DFT results

HSE06+D3 run on Hf4SnS6Se4 (P3m1), at 0.5 GPa finished: average electron effective mass = 0.51 m_e
HSE06 run on HfCuGa2 (Cmcm), at 4 GPa finished: density of states within about 0.2 eV of the Fermi energy = 0.348 states/eV per atom
r2SCAN run on NbAu2 (P6/mmm), -4.5% biaxial strain in the (11-20) plane finished: density of states within about 0.2 eV of the Fermi energy = 0.288 states/eV per atom, energy difference ΔE with respect to the unstrained lattice = 97.89 meV/atom, mean in-plane stress σ_∥ (positive = tensile) = -22.59 GPa
HSE06+D3(BJ) run on C4Cl3CoO4Ge (R3), at 2 GPa finished: lowest Γ-point phonon frequency excluding acoustic modes (imaginary reported as negative) = 73.72 cm⁻¹
r2SCAN+D3(BJ) run on TaTi2S2Se4 (Cm) finished: mean atomic volume = 21.1 Å3/atom
r2SCAN run on Zn3Sn3Se5Te (C2/m) finished: E_form = -0.35 eV atom⁻¹
PBEsol run on CaGa2Se2Te2 (Cccm), +3.6% biaxial strain in the (001) plane finished: average electron effective mass = 0.34 m_e
r2SCAN run on dibarium ferrite (Ba2Fe2O5) (P4/mmm), spins up-down-up-down finished: total magnetic moment per atom = 0.00 μB per atom
HSE06 run on MgAu2SiS4 (I-42m) finished: computed direct band gap = 1.656 eV, directionally averaged hole effective mass (harmonic mean) = 0.500 m_e
rev-vdW-DF2 run on Pb3Sb2O8 (C2/m), +1.5% biaxial strain in the (001) plane finished: mean atomic volume = 16.5 Å3/atom
HSE06 run on CaCoS2O8 (C2/m), +0.5% uniaxial strain along [100] finished: computed band-gap energy = 4.97 eV
rMGGAC run on Nb2CrFe3 (P63/mmc), +2.4% uniaxial strain along [0001] (remark: doubtful) finished: total magnetic moment per atom = 0.95 μB per atom
PBEsol run on NiAgCu2 (P2/m), +2% biaxial strain in the (100) plane finished: density of states within about 0.2 eV of the Fermi energy = 0.501 states/eV per atom, mean Fermi speed = 5.156 10⁵ m/s, energy difference ΔE with respect to the unstrained lattice = 8.050 meV/atom, mean in-plane stress σ_∥ (positive = tensile) = 5.178 GPa
HSE06 run on La2AgAs2O (C2/m), +1.6% uniaxial strain along [001] finished: computed band-gap energy = 0.47 eV
r2SCAN run on HfTi2Pt (Ama2) finished: E_form = -0.63 eV atom⁻¹
HSE06+D3(BJ) run on AsS (C2/c), at 1.5 GPa finished: computed band-gap energy = 1.81 eV; vs experiment: AsS (realgar, P21/c) at ambient pressure: band gap 2.5 eV
PBEsol run on lanthanum arsenate (LaAsO4) (I41/amd), -3% biaxial strain in the (001) plane, other dimensions held finished: mean in-plane stress σ_∥ (positive = tensile) = -8.952 GPa
r2SCAN run on ferric vanadate (FeVO4) (C2/m) (remark: not the ground state) finished: total magnetic moment per atom = 0.83 μB per atom
r2SCAN run on MgGeSe3 (Pnma) finished: optical absorption threshold at 10 per micron = 0.858 eV, power reflection coefficient at 589 nm = 37.46 %, optical constant n at 589 nm = 2.739, extinction coefficient at 589 nm = 1.881, optical constant n at 193 nm = 1.816, extinction coefficient at 193 nm = 2.067
MVS run on HfVSe3Te (Pm), spins ferromagnetic finished: computed band-gap energy = 0.00 eV
r2SCAN run on In2Al5As4Sb3 (R3m), +0.75% uniaxial strain along [0001] finished: a-axis length = 4.239 Å, c = 73.60 Å, ρ = 4.478 g/cm^3, average nearest-neighbor distance = 2.548 Å, minimum first-shell coordination distance d_min of Sb = 2.632 Å, maximum distance from Sb to its first-shell neighbors = 2.822 Å
r2SCAN+rVV10 run on Nb3Ru (Cmcm), +1% biaxial strain in the (001) plane finished: density of states within about 0.2 eV of the Fermi energy = 0.563 states/eV per atom
PBEsol run on Y2PdMn3Ga4 (P-4m2) finished: density of states within about 0.2 eV of the Fermi energy = 0.758 states/eV per atom, spin polarization P close to the Fermi level = -23.69 %, polycrystalline shear modulus in the Voigt-Reuss-Hill approximation = 32.68 GPa, Hill Young's modulus E_H = 88.06 GPa, c11 = 116.8 GPa, c12 = 73.95 GPa
BEEF-vdW run on V10NbW (P2/m) (remark: doubtful: it includes the strain energy of another functional's geometry) finished: ΔE relative to the C2/m configuration = -1.083 meV/atom
DD-RSH-CAM run on C4H6Cl10Si4 (P-1), at 8 GPa finished: computed band-gap energy = 7.38 eV
MACE-MPA-0 (machine-learned potential) run on Bi2Se3 (R-3m), at 2 GPa finished: mean atomic volume = 26.8 Å3/atom; vs experiment: Bi2Se3 (R-3m) at ambient pressure: volume 28.38 Å³/atom (diffraction)
r2SCAN run on TiWRu3Al3 (Pmm2) finished: density of states within about 0.2 eV of the Fermi energy = 0.680 states/eV per atom
r2SCAN run on BaTa2S6 (C2/m) finished: computed direct band gap = 1.607 eV
LDA run on URh2Si2 (P4/nmm) finished: E_form = -0.72 eV atom⁻¹
AM05 run on Sr2TeSe2 (I4/mmm), at 1 GPa finished: mean atomic volume = 29.4 Å3/atom
PET-OMAD-S (machine-learned potential) run on Pb4Ga4GeS12 (P-421c), +1.2% biaxial strain in the (001) plane finished: lowest Γ-point phonon frequency excluding acoustic modes (imaginary reported as negative) = 26.10 cm⁻¹
r2SCAN run on Sc4AsSe3 (Cmmm), +3% uniaxial strain along [010], other dimensions held finished: computed band-gap energy = 0.00 eV